Computed values

Calculations on barium antimonate (BaSb2O6) (P-31m) with DFT-r2SCAN yield a cell volume per atom of 15.8 Å^3/atom. Experiment gives it a volume of 15.59 Å³/atom (294 K, diffraction).
Calculations on Zn3HgCd2S6 (P3m1) with PET-OMat-S (machine-learned potential) yield a cell volume per atom of 23.2 Å^3/atom.
Calculations on cubic potassium trifluorozincate (at 20 GPa) with TPSS yield a cell volume per atom of 11.5 Å^3/atom. Experimentally, KZnF3 (Pm-3m) at ambient pressure has a volume of 13.29 Å³/atom (diffraction).
With r2SCAN+rVV10+SOC, we obtain for VZn2AcN4 (I-42m) a cell volume per atom of 13.1 Å^3/atom.
With MACE-MPA-0 (machine-learned potential), we obtain for VNbZrN3 (P6322) a cell volume per atom of 10.9 Å^3/atom.
With DFT-PBEsol, we obtain for Al5AsSb4 (R3m) (-1.6% biaxial strain in the (0001) plane) a cell volume per atom of 27.4 Å^3/atom.
Calculations on TiW2N3 (P63mc) with PET-OMAD-S (machine-learned potential) yield a cell volume per atom of 11.7 Å^3/atom.
With DFT (LDA), we obtain for VK2Br3F (Immm) (remark: not the ground state) a cell volume per atom of 24.4 Å^3/atom.
With GFN1-xTB (tight binding), we obtain for InAl4PAs4 (R3m) (+1% biaxial strain in the (0001) plane) a cell volume per atom of 22.8 Å^3/atom.
With optB88-vdW, we obtain for NiAs-type aluminum arsenide (P63/mmc) a cell volume per atom of 19.2 Å^3/atom. In experiments on AlAs (F-43m), the volume is 22.67 Å³/atom (diffraction).
With DFT-r2SCAN, we obtain for Zn2SSe (P3m1) (at 1 GPa) a cell volume per atom of 20.8 Å^3/atom.
Calculations on VNbN (P4/nmm) with DFT-r2SCAN yield a cell volume per atom of 11.6 Å^3/atom.
Calculations on Pd2Si (P-62m) with optB86b-vdW yield a cell volume per atom of 14.2 Å^3/atom. Measurements on it find a volume of 13.94 Å³/atom (diffraction).
With PET-OMAD-S (machine-learned potential), we obtain for AuRu2Y3 (P4/mmm) (+3% uniaxial strain along [100]) a cell volume per atom of 20.3 Å^3/atom.
With SOGGA, we obtain for TiNbSi (Fmmm) a cell volume per atom of 15.5 Å^3/atom.
Calculations on LiGaS2 (P-4m2) with DFT-r2SCAN yield a cell volume per atom of 19.7 Å^3/atom. Experimentally, LiGaS2 (Pna21) has a volume of 19.90 Å³/atom (diffraction).
With DFT-HSE06, we obtain for GaAl3Te4 (Pm-3m) a cell volume per atom of 24.6 Å^3/atom.
With DFT-PBEsol, we obtain for AlB3P2Sb2 (Cmm2) (at 6 GPa) a cell volume per atom of 15.9 Å^3/atom.
With DFT-PBEsol, we obtain for La2Ca3 (R-3m) a cell volume per atom of 37.9 Å^3/atom.
Calculations on PdPtFe2 (Cmmm) with DFT-r2SCAN yield a cell volume per atom of 13.8 Å^3/atom.
Calculations on rhombohedral LaAlO3 (R-3c) (-1.2% uniaxial strain along [1-100]) with DFT-PBEsol yield a cell volume per atom of 10.8 Å^3/atom. Experiment gives unstrained LaAlO3 (R-3c) a volume of 10.85 Å³/atom (diffraction).
Calculations on IrCoRuW (Pmmm) with DFT-PBEsol yield a cell volume per atom of 13.2 Å^3/atom.
With DFT (LDA), we obtain for Pb3BeSTe3 (R3m) a cell volume per atom of 32.2 Å^3/atom.
Calculations on LiSe (Cmce) with DFT-PBEsol yield a cell volume per atom of 18.2 Å^3/atom.